Computed values

Compound & Space group & System & Method & Remark & Result & experimental value \\
\hline
In$_{2}$TeS$_{4}$ & C2/m, #12 & - & rev-vdW-DF2 & - & calculated band gap E$_{g}$ 0.71 eV & - \\
manganese dicyanamide & P4$_{2}$/mnm, #136 & - & PET-OMat-S+D3(BJ) (machine-learned potential) & not the ground state & V/N 16.5 Å³/atom & MnC4N6 (Pnnm): volume 15.27 Å³/atom (123 K, diffraction) \\
Ag$_{5}$Ge (silver germanide) & Amm2, #38 & - & rMS-RPBEl & doubtful: it includes the strain energy of another functional's geometry & E$_{form}$ 0.04 eV atom⁻¹ & - \\
lithium orthoniobate & I$\bar{4}$3m, #217 & - & PBEsol & - & V/N 9.2 Å³/atom & volume 9.30 Å³/atom (295 K, diffraction) \\
Mg$_{4}$SnSe$_{5}$ (magnesium tin selenide) & R$\bar{3}$m, #166 & - & PBEsol & - & calculated band gap E$_{g}$ 0.76 eV & - \\
TlSe-type InGaTe$_{2}$ & - & - & PET-MAD-S 1.6 (machine-learned potential) & - & E$_{form}$ -0.37 eV atom⁻¹ & - \\
Ba$_{2}$Sr$_{2}$SiGeS$_{8}$ & Pm, #6 & - & PBEsol & - & calculated band gap E$_{g}$ 2.46 eV & - \\
ScIn$_{2}$AlN$_{4}$ (scandium indium aluminum nitride) & P4/mmm, #123 & - & r²SCAN & - & reciprocal of the direction-averaged inverse hole effective mass 0.455 m_0 & - \\
KGeP & R3m, #160 & - & TPSS & - & reciprocal of the direction-averaged inverse hole effective mass 0.397 m_0 & - \\
MgPb$_{3}$Se$_{2}$Te$_{2}$ & Cmm2, #35 & - & PBEsol & - & Hill shear modulus 20.79 GPa; isotropic Young's modulus in the Voigt–Reuss–Hill (VRH) scheme 53.37 GPa; ν (Hill average) 0.283; longitudinal sound speed in the polycrystalline material 3.079 km s⁻¹; polycrystalline transverse sound velocity 1.693 km s⁻¹ & - \\
TiVO$_{4}$ (titanium vanadium oxide) & I$\bar{4}$m2, #119 & - & r²SCAN & - & V/N 11.1 Å³/atom & - \\
Ge5Si3C6 & Cm & -1% biaxial strain in the (001) plane & LDA & - & calculated band gap E$_{g}$ 0.00 eV & - \\
Mg4HfSiO8 & P3m1 & - & HSE06+BSE & - & binding energy of the first direct exciton 0.824 eV; optical reflectance for 589 nm light 7.874 %; index of refraction at 589 nm 1.780 & - \\
carbon dioxide & P4$_{2}$/mnm, #136 & at p = 2 GPa & r2SCAN+D3(BJ) & without LO-TO splitting & top zone-centre optical mode 2375 cm⁻¹ & CO2 (alpha-CO2 (cubic), Pa-3): highest zone-centre phonon 2344 cm⁻¹ (film, 65 K, infrared transmission spectroscopy) \\
Sc$_{2}$CoNiO$_{6}$ (scandium cobalt nickel oxide) & P2$_{1}$/c, #14 & - & HSE06 & - & highest spin magnetic moment among all atomic sites 0.884 Bohr magnetons & - \\
CoPtPdSi$_{3}$ (cobalt platinum palladium silicide) & P4mm, #99 & - & LAK & - & N(E) within ~0.2 eV of E$_{F}$ 0.478 states/eV per atom & - \\
Ag$_{2}$Zn$_{2}$AlGaSe$_{6}$ & P1, #1 & - & r²SCAN & - & V/N 24.1 Å³/atom & - \\
YGa & Cmcm & - & PBEsol & - & polycrystalline transverse sound velocity 2.828 km s⁻¹; θ$_{D}$ from elastic constants 327.8 K & - \\
CaIr$_{2}$In$_{2}$ intermetallic & I4/mmm, #139 & - & r²SCAN & - & calculated band gap E$_{g}$ 0.00 eV & - \\
KNbS3 & Amm2 & -3.6% uniaxial strain along [001] & LDA & - & V/N 21.7 Å³/atom & - \\
Mg$_{4}$SnSiO$_{8}$ & P3m1, #156 & - & DD-r2SCANH & - & onset of the high-absorption region (α ≥ 10/μm) 7.077 eV; optical reflectance for 589 nm light 5.636 %; index of refraction at 589 nm 1.623; extinction coefficient at 589 nm 0.000; index of refraction at 193 nm 1.846; extinction coefficient at 193 nm 0.000 & - \\
Rh$_{5}$Pt$_{4}$ intermetallic & I4/mmm, #139 & - & TM & - & N(E) within ~0.2 eV of E$_{F}$ 1.751 states/eV per atom & - \\
In$_{5}$BP$_{3}$Sb$_{3}$ & P3m1, #156 & - & MACE-MPA-0 (machine-learned potential) & without LO-TO splitting & top zone-centre optical mode 602 cm⁻¹ & - \\
Ba2SiS4 & Ama2 & - & SevenNet-0 (machine-learned potential) & - & K$_{0}$ 30 GPa & - \\
SeOH$_{2}$ & Pca2$_{1}$, #29 & at p = 6 GPa & RS-DDH & - & calculated direct band gap 3.244 eV & - \\
ZnGaNO & Pca2$_{1}$, #29 & -3% [100] uniaxial strain & PBEsol & - & reciprocal of the direction-averaged inverse hole effective mass 0.424 m_0; strain energy E$_{s}$ 6.641 meV atom⁻¹; σ (uniaxial, tension positive) -5.876 GPa & - \\
MnCoZrSi$_{2}$ (manganese cobalt zirconium silicide) & I$\bar{4}$m2, #119 & - & r²SCAN & - & magnetization M 0.90 μB per atom & - \\
Co$_{2}$NiAl intermetallic & Fm$\bar{3}$m, #225 & - & MEAM (force field) & - & V/N 11.2 Å³/atom & - \\
YLuAl₂O₆ & P-3m1, trigonal & - & LDA & - & calculated band gap E$_{g}$ 3.50 eV & - \\
EuCo$_{4}$P$_{3}$ (europium cobalt phosphide) & P4/mmm, #123 & under biaxial strain of +2% in the (001) plane & SevenNet-l3i5 (machine-learned potential) & - & V/N 14.2 Å³/atom & - \\
Ag3CuS2 & I41/a & +0.8% biaxial strain in the (001) plane & DD-r2SCANH & doubtful & extinction coefficient at 589 nm 0.137 & - \\
Co$_{4}$Au intermetallic & I4/m, #87 & FM ordering & HSE06 & doubtful: it includes the strain energy of another functional's geometry & E$_{form}$ 0.06 eV atom⁻¹ & - \\